Computed values

Formula & Symmetry & Case & Theory & Remark & Result & observed \\
\hline
full-Heusler FeCo$_2$Si & - & (110)-oriented surface & RPBE & - & adsorption energy of H by RPBE -0.57 eV; adsorption energy of N by RPBE -0.23 eV; adsorption energy of H less that of N by RPBE -0.345 eV & - \\
Li$_2$GeVO$_5$ & P4/nmm, tetragonal & - & r2SCAN+rVV10 & - & density 3.83 g/cm³; energy above competing phases 18 meV/atom; cohesive energy 5.29 eV/atom & - \\
LaBi3S6 & P21/m & - & r²SCAN & - & energy of formation -0.94 eV per atom & - \\
Ni$_3$Co$_4$ & I4/mmm, tetragonal & - & r²SCAN & - & net moment 1.37 μB per atom & - \\
ZrMn$_8$Ca$_8$Si$_7$O$_{32}$ & Cm, monoclinic & - & HSE & - & computed band gap 4.06 eV & - \\
La2SbH3 & P-3m1 & (01-11) surface & r²SCAN & may be polar & surface energy 0.68 J/m² & - \\
PrRhSi2 & Cmcm & - & r²SCAN & - & volume 18.9 Å³ per atom & - \\
CaMnFeGe2 & I-4m2 & (105) surface & r²SCAN & - & surface energy 1.14 J/m² & - \\
AlTa$_3$ & Cmcm, orthorhombic & - & r²SCAN & - & shear modulus 82 GPa; Young's modulus 216 GPa & - \\
Fe$_{13}$Ge$_3$ & Pm-3m, cubic & - & r²SCAN & - & density 8.17 g/cm³; energy above competing phases 31 meV/atom; cohesive energy 4.55 eV/atom; states at Fermi level 0.66 per eV per atom & - \\
Cu$_7$Si & P-6m2, hexagonal & - & r2SCAN+rVV10 & - & bulk modulus 174 GPa & - \\
Cu$_3$Pt & Pm-3m, cubic & - & r²SCAN & - & energy of formation -0.16 eV per atom & formation enthalpy -43.2 kJ/mol \\
Ga$_6$Zr$_5$ & Cmmm, orthorhombic & - & r²SCAN & - & volume 18.9 Å³ per atom & - \\
Ga$_4$HgSb$_4$Te & I-4, tetragonal & - & r2SCAN+rVV10 & - & energy of formation -0.16 eV per atom & - \\
Ti$_3$B$_2$ & P4/mbm, tetragonal & (211)-oriented surface & r²SCAN & - & surface energy 2.61 J/m² & - \\
zinc-blende aluminium phosphide & - & - & r2SCAN+rVV10 & - & shear modulus 51 GPa; Young's modulus 129 GPa & - \\
GaMg$_2$SbN$_4$ & Pc, monoclinic & - & r2SCAN+rVV10 & - & energy of formation -0.63 eV per atom & - \\
Zn$_3$Mg$_2$SeS$_4$ & I-4m2, tetragonal & - & r2SCAN+rVV10 & no self-trapped carrier was found & hole self-trapping energy 0.00 eV & - \\
V$_4$NbTa$_3$O$_{20}$ & Pm, monoclinic & - & HSE & - & computed least direct gap 3.50 eV; computed band gap with spin-orbit coupling 3.46 eV & - \\
Ag$_5$Ca$_2$ & Ibam, orthorhombic & - & r²SCAN & - & volume 21.7 Å³ per atom & - \\
Ta$_4$Bi$_5$NaO$_{18}$ & Cm, monoclinic & - & HSE & - & computed band gap 4.22 eV & - \\
PbSi$_7$ & P-43m, cubic & - & GGA-PBEsol & - & volume 21.9 Å³ per atom & - \\
IrTiCa$_2$O$_6$ & P2$_1$/c, monoclinic & - & r²SCAN & - & net moment 0.00 μB per atom & - \\
Hf$_2$SiAs$_3$ & P-4m2, tetragonal & (001)-oriented surface & r2SCAN+rVV10 & - & work function 5.43 eV & - \\